DFT results

Crystal, Space group, System, Theory, Remark, Volume per atom [Å^3/atom], observed
SnAg2CoTe4, "I-42m, tetragonal", -, DFT (PBEsol), not the ground state, 29.6, -
PbPtLi2Sr, "I4mm, tetragonal", -, MACE-MPA-0 (machine-learned potential), -, 23.7, -
YPt5Al2, I4/mmm, -, PET-OMat-S (machine-learned potential), -, 16.1, -
OsKF6, "R-3m, rhombohedral", -, vdW-DF-C09, -, 14.6, OsKF6 (R-3): volume = 15.14 Å³/atom (diffraction)
Nb2Ru, I4/mmm, -, HSE06 hybrid DFT, -, 16.3, -
LaFeNiSi2, I-4m2, -, r2SCAN meta-GGA, -, 16.2, -
BiLiSr, "I41md, tetragonal", -, r²SCAN+D3(BJ), -, 29.8, -
Cd4MgS3Te2, "R3m, rhombohedral", -, DFT (PBEsol), -, 28.0, -
AgTi2, "I4/mmm, tetragonal", uniaxial [100] strain of -2%, DFT-LDA, -, 15.9, -
Hf2SiAs3, "P-4m2, tetragonal", -, BEEF-vdW, -, 18.4, -
D019 Al3Ti, -, -, vdW-DF3-opt2, -, 15.8, -
AgNCO, Cmcm, -, r²SCAN+D3(BJ), doubtful: it relaxed to a cell whose proportions differ from the given one's by over 8%, 14.7, -
LaLuS3, Pnma, -, MACE-MPA-0 (machine-learned potential), -, 24.2, -
InSe3, "P1, triclinic", -, DFT-LDA, -, 27.0, -
Sr2K2AsP, "P-4m2, tetragonal", -, r2SCAN meta-GGA, -, 35.0, -
SnTi4GeAs2Te4, "I-42m, tetragonal", at 6 GPa, r²SCAN+D3(BJ), -, 19.0, -
Ag2CuNi, "C2/m, monoclinic", -, PET-OMat-S (machine-learned potential), -, 14.5, -
Ti3La, "P-6m2, hexagonal", -, r²SCAN+SOC, -, 20.8, -
BeCd2SSe2, "P3m1, trigonal", -, DFT (PBEsol), -, 23.1, -
HfSi3O8, "C2/m, monoclinic", -, r2SCAN meta-GGA, -, 8.9, -
SnGaAg2Sr, "Imm2, orthorhombic", -, DFT (PBEsol), -, 22.7, -
LiZnBO3, P-1, -, r2SCAN meta-GGA, -, 9.9, -
Ra2Mg4Se5S, C2, -, DFT (PBEsol), -, 26.0, -
PtMo, "P4/mmm, tetragonal", -, DFT (PBEsol), -, 14.9, -
ScLaS2, "P4/mmm, tetragonal", -, rev-vdW-DF2, -, 21.9, -
AgCaSeCl, "R-3m, rhombohedral", (0001) in-plane biaxial strain of +3%, MACE-MPA-0+D3(BJ) (machine-learned potential), -, 24.5, -
Zn4LuCa, "F-43m, cubic", -, N12, -, 18.7, -
BeCdGe2Bi4, "I-4, tetragonal", -, r2SCAN meta-GGA, -, 31.4, -
GeSiO4, I-4, -, rigid-ion Morse (force field), doubtful, 18.9, -
La2Ge2Se, "R-3m, rhombohedral", at 2 GPa, DFT (PBEsol), -, 24.3, -
Cd3Hg2SeTe4, I-4m2, -, Stillinger-Weber (force field), -, 32.7, -
anti-CdI2-type Ta2C, -, -, HISS, -, 13.6, "volume = 13.77 Å³/atom (293 K, diffraction)"